First-principles data

Q: What does r2SCAN meta-GGA give for Te2Se (#160)?
A: The theoretical widest gap in the density of states around EF is 0.596 eV and the theoretical gap between the highest occupied and lowest unoccupied levels is 0.596 eV.

Q: What does r2SCAN meta-GGA give for the Te_I defect in SrHOI (#186) (1 out of 8)?
A: The ΔE_sub is 2.34 eV.

Q: What does HSE06 hybrid DFT give for a neutral H interstitial in Ra2YMoO6 (Fm-3m) (30-atom cell)?
A: The average DOS within approximately ±0.4 eV of the Fermi level is 0.262 states/eV per atom.

Q: What does PET-MAD-S 1.6 (machine-learned potential) give for the (110) surface plane of AlRu2Sc3 (#123) (film thickness 4.6 Å)?
A: The E_surf is 1.80 J/m².

Task: estimate the DFT (PBEsol) result for a neutral Sn vacancy in MgAgSn (I4/mmm) (30-atom cell).
Answer: average DOS within approximately ±0.4 eV of the Fermi level 0.383 states/eV per atom

Q: What does HSE06 hybrid DFT give for the V_Li⁰ defect in Pb2FeLiO6 (#146) (pure-element reservoirs, 40-atom supercell) (remark: doubtful: it includes the strain energy of another functional's geometry)?
A: The E_form is 3.58 eV.

Q: What does HSE06 hybrid DFT give for the (100) surface plane of CuCeOTe (#129) (film thickness 4.0 Å)?
A: The magnetic moment is 0.25 μB per atom.

Q: What does r2SCAN meta-GGA give for the (11-20) surface plane of MoGe2 (#180) (film thickness 8.8 Å)?
A: The E_surf is 1.41 J/m².

Q: What does DFT (PBEsol) give for the V_Co⁰ defect (next to 4 Co and 8 Mn) in PtCo4Mn3 (#99) (32-atom supercell) (remark: doubtful)?
A: The average nearest-neighbor outward relaxation at the defect site is -0.022 angstrom and the maximum atomic displacement in the host lattice is 0.040 angstrom.

Q: What does vdW-DF-cx give for Ru substituting for Bi in SrBi2O6 (P-31m) (1 in 6)?
A: The ΔE_sub is -1.09 eV.

Task: estimate the r2SCAN meta-GGA result for the C_i⁰ defect in Sc8CS4 (#166) (26-atom supercell).
Answer: average DOS within approximately ±0.4 eV of the Fermi level 0.470 states/eV per atom

Task: estimate the DFT (PBEsol) result for the V_Ni⁰ defect in NiRh2Ge (#225) (32-atom supercell).
Answer: average DOS within approximately ±0.4 eV of the Fermi level 1.050 states/eV per atom, electron spin polarization in an energy window around EF -36.18 %, total magnetization of the cell 7.686 μ_B and largest atomic spin magnetic moment 0.593 μ_B

Task: estimate the MACE-MPA-0 (machine-learned potential) result for MoCr (Pm-3m).
Answer: formation enthalpy 0.06 eV per atom

Q: What does SevenNet-0 (machine-learned potential) give for the Zn_Ag defect in Ag4SSe (#99) (1 out of 16)?
A: The ΔE_sub is -0.47 eV.

Q: What does rev-vdW-DF2 give for the Cu_Te defect (6-fold site) in Te4O9 (#148) (1 out of 8) (remark: doubtful: the moment doesn't fit the electron count, so bands are partly filled on this k-mesh)?
A: The theoretical widest gap in the density of states around EF is 1.467 eV and the theoretical gap between the highest occupied and lowest unoccupied levels is 0.000 eV.

Q: What does HSE06 hybrid DFT give for InAg6Ba2 (#164)?
A: The average DOS within approximately ±0.4 eV of the Fermi level is 0.372 states/eV per atom, the Voigt–Reuss–Hill shear modulus is 11.20 GPa, the E_Hill is 30.87 GPa, the second-order elastic constant C11 is 51.69 GPa, the second-order elastic constant C12 is 31.77 GPa and the second-order elastic constant C13 is 41.16 GPa.

Task: estimate the HSE06 hybrid DFT result for the Mg_Si defect in 3C-SiC (#216) (1 out of 27).
Answer: theoretical widest gap in the density of states around EF 0.982 eV, theoretical gap between the highest occupied and lowest unoccupied levels 0.000 eV, total magnetization of the cell 2 μ_B and largest atomic spin magnetic moment 0.219 μ_B
In the lab, undoped SiC (F-43m) shows a band gap of 2.3 eV.

Task: estimate the HISS result for the (010) surface plane of ZnMgS2 (#62) (film thickness 9.1 Å).
Answer: conduction band minimum below the vacuum level 3.00 eV

Task: estimate the DD-r2SCANH result for the Sb_Bi defect in InBiCu2Se4 (#121) (1 out of 4).
Answer: theoretical widest gap in the density of states around EF 1.176 eV and theoretical gap between the highest occupied and lowest unoccupied levels 1.176 eV

Q: What does DFT-LDA give for the V_Cs⁰ defect in La2RbCsO4 (#187) (32-atom supercell)?
A: The total magnetization of the cell is 0.981 μ_B and the largest atomic spin magnetic moment is 0.083 μ_B.

Task: estimate the r2SCAN meta-GGA result for Ti2SiAs3 (#115).
Answer: average DOS within approximately ±0.4 eV of the Fermi level 0.311 states/eV per atom

Q: What does TASK give for the (10-10) surface plane of Bi2SrLi4 (#166) (film thickness 6.9 Å) (remark: doubtful)?
A: The work function is 2.69 eV.

Q: What does HSE12s give for Ni substituting for Rh in YRhPt (C2/m) (1 in 12)?
A: The average DOS within approximately ±0.4 eV of the Fermi level is 0.609 states/eV per atom.

Q: What does PET-OMAD-S (machine-learned potential) give for the (11-20) surface of BaZrPd2Sb2 (P-3m1) (4.6 Å film)?
A: The E_surf is 0.95 J/m².